Calculated properties

formula & symmetry & case & method & remark & result & measured \\
\hline
CoLa5Sn & P4/mmm & Co-site Rh, 1 in 4 & vdW-DF-C09 & doubtful: it includes the strain energy of another functional's geometry & substitution energy -1.4 eV & - \\
AgAsGa2Se2 & I-4m2 & (100) slab, 10.0 Å film & BLYP & - & calculated band gap 0.0 eV & - \\
Mg3N2 & Ia-3 & Mg-site Fe, 1 in 24 & r2SCAN+rVV10 & - & substitution energy 2.2 eV & - \\
Cl3CsPd & Ibam & (110) slab, 8.3 Å film & DFT-HSE06 & - & electron affinity 3.7 eV & - \\
RuSn2 & I4/mcm & - & DFT-r2SCAN & - & lattice constant a 6.385 Å; lattice constant c 5.780 Å & a = 6.389, c = 5.693 Å (diffraction) \\
AgZr2 & I4/mmm & Ag-site Au, 1 in 9 & optB88-vdW & - & density of states within about 0.4 eV of the Fermi level 0.810 states/eV per atom & - \\
InAsS3 & - & neutral As-on-S antisite (next to 2 As and 1 In) in a sheet, 20-atom cell & DFT-r2SCAN & doubtful & work function 5.8 eV & - \\
LaRhAsO & P4/nmm & neutral La vacancy, 32-atom cell & r2SCAN+rVV10+SOC & - & density of states within about 0.4 eV of the Fermi level 0.359 states/eV per atom & - \\
Br6CdSbTl & P312 & - & rev-vdW-DF2 & doubtful: it includes the strain energy of another functional's geometry & formation energy -1.0 eV per atom & - \\
Ti6CN2O3 & P-1 & - & DFT-r2SCAN & - & density of states within about 0.4 eV of the Fermi level 0.405 states/eV per atom & - \\
Fe4NiPt & Pmmm & - & DFT-r2SCAN & doubtful: it relaxed to a cell whose proportions differ from the given one's by over 8% & magnetic moment 2.2 μB per atom & - \\
Ge2Hf2Ti & P4/mbm & (100) slab, 10.3 Å film & DFT (LDA) & - & density of states within about 0.2 eV of the Fermi level 1.113 states/eV per atom & - \\
Ir2Pb7Sn & Cm & - & DFT-r2SCAN & - & mean distance from Sn to its 2 nearest neighbours 2.715 Å; mean distance from Pb to its 2 nearest neighbours 2.889 Å & - \\
HgI2 & - & neutral I vacancy (site 1 of 3) in a sheet, 24-atom cell & DFT-PBEsol & doubtful & work function 4.3 eV & - \\
reidite (O4SiZr) & - & O-site C, 1 in 16 & DFT-HSE06 & - & calculated widest gap near the Fermi level 2.229 eV; calculated gap between filled and empty levels 2.229 eV; net spin moment of the cell 2 μB; largest spin moment on one atom 0.934 μB & undoped O4SiZr (phase not stated): band gap 6.5 eV \\
CuInNi4 & F-43m & - & DFT-r2SCAN & not the ground state; doubtful & lattice constant a 6.664 Å & - \\